Within HSE06 hybrid DFT, CoNiO2 (R-3m) is found to have a theoretical Eg (direct) of 4.36 eV, a theoretical density of 6.65 g/cc and an E_hull (compound itself excluded from the hull) of 19 meV atom⁻¹.
Mg5Se3S2 (P63/mmc) was studied in r²SCAN+rVV10, where its E_form equals -1.53 eV atom⁻¹.
an AlMn2CrNb3Si2(102) slab (Amm2) was studied in r2SCAN meta-GGA, where its surface energy equals 2.08 J m⁻².
Bi5Rh4Ni (Cmcm) was studied in r²SCAN+rVV10, where its E_form equals -0.05 eV atom⁻¹.
Within HSE06 hybrid DFT, CaNi2O5 (Pmmn) is found to have a magnetization M of 0.00 Bohr magnetons per atom.
Rh2ZnO5 (P-1) was studied in r2SCAN meta-GGA, where its largest atomic magnetic moment equals 0.39 Bohr magnetons, its saturation magnetisation μ_0M_s equals 0.00 T and its energy gain of the FM state over the most stable alternative spin configuration equals -23 meV per magnetic atom.
Within r2SCAN meta-GGA, Ru2SrTe5 (Pmn21) is found to have a V/N of 30.3 Å3/atom.
Within r2SCAN meta-GGA, the (11-20) surface of CsGeI3 (R3m) is found to have an IP of 5.57 eV.
Within r²SCAN+rVV10, NbSnSe4 (P-1) is found to have a V/N of 25.0 Å3/atom.
NaHg6InSi4O4F24 (C2) was studied in HSEsol, where its E_form equals -2.38 eV atom⁻¹.
Au3AgRb4 (Im-3m) was studied in r2SCAN meta-GGA, where its V/N equals 35.2 Å3/atom.
SbAsS3 (P21/c) was studied in HSE06 hybrid DFT, where its theoretical band gap equals 2.72 eV. Experimentally, SbAsS3 (amorphous) has an optical gap of 1.87 eV (film, 298 K, indirect allowed Tauc fit, after 532 nm laser illumination, optical transmission).
Within r2SCAN meta-GGA, RuNd2LiO6 (P21/c) is found to have a shear modulus of 62 GPa and a modulus of elasticity in tension of 160 GPa.
Within r²SCAN+U, IrNi3O5 (Pca21) is found to have a magnetization M of 0.00 Bohr magnetons per atom.
CuAg2PO4 (P-1) was studied in r²SCAN+rVV10, where its theoretical Eg (direct) equals 0.64 eV.
Na2AlO(BO3) (P21/c) was studied in r2SCAN meta-GGA, where its magnetization M equals 0.00 Bohr magnetons per atom.
Ni2TcB2 (Pnnm) was studied in r2SCAN meta-GGA, where its E_form equals -0.28 eV atom⁻¹.
Pd3Te2 (R32) was studied in r2SCAN meta-GGA, where its magnetization M equals 0.00 Bohr magnetons per atom.
Within r²SCAN+rVV10, VWN3 (Pca21) is found to have a V/N of 9.6 Å3/atom.
LaVS4 (P1) was studied in r²SCAN+rVV10, where its theoretical Eg (direct) equals 0.27 eV.
Within r²SCAN+rVV10, ScBiSe3 (P63/mmc) is found to have a theoretical density of 5.71 g/cc, an E_hull (compound itself excluded from the hull) of 146 meV atom⁻¹ and a cohesive energy per atom of 4.03 eV atom⁻¹.
AlZn3As3 (I-4m2) was studied in r²SCAN+rVV10, where its magnetization M equals 0.00 Bohr magnetons per atom.
Within DFT (PBEsol), MnCaN2 (P21/c) is found to have a theoretical density of 3.98 g/cc, an E_hull (compound itself excluded from the hull) of 3 meV atom⁻¹ and a DOS at EF of 0.58 per eV per atom.
Within HSE06 hybrid DFT, K3RuNb2O12B2 (Ima2) is found to have a theoretical band gap of 2.24 eV.
Within r2SCAN meta-GGA, Sr5As3 (C2/m) (remark: the magnetic order is undecided) is found to have a magnetization M of 0.12 Bohr magnetons per atom.
Within r²SCAN+DMFT at 600 K with a fixed double counting, paramagnetic, MoFeSi (Pnma) (double counting: fixed, bands: r2scan, kelvin: 600) is found to have a band gap of the paramagnetic state from DMFT of 0.0 eV and a largest screened local moment along one axis from paramagnetic DMFT of 0.80 Bohr magnetons.
Within r²SCAN+rVV10, SnZr2MgO6 (P21/c) is found to have a theoretical Eg (direct) of 1.23 eV.
Within vdW-DF3-opt2, MoCaO3 (Pnma) is found to have a V/N of 11.7 Å3/atom. When MoCaO3 (Pnma) is measured, the volume is 11.84 Å³/atom (diffraction).
HfAuNaO3 (C2/m) (spin-paired calculation) was studied in r2SCAN meta-GGA, where its E_form equals -2.36 eV atom⁻¹.
yttrium metaborate (C2/c) was studied in r²SCAN+rVV10, where its theoretical band gap equals 6.26 eV.
CoSiTe4 (P1) was studied in r²SCAN+rVV10 (remark: the magnetic order is undecided), where its largest atomic magnetic moment equals 0.61 Bohr magnetons, its saturation magnetisation μ_0M_s equals 0.01 T, its abs((N_↑ − N_↓)/(N_↑ + N_↓)) at EF equals 11 % and its energy gain of the FM state over the most stable alternative spin configuration equals 0.0 meV per magnetic atom.
CdK4SbP (R3m) was studied in HSE06 hybrid DFT, where its theoretical band gap equals 1.32 eV.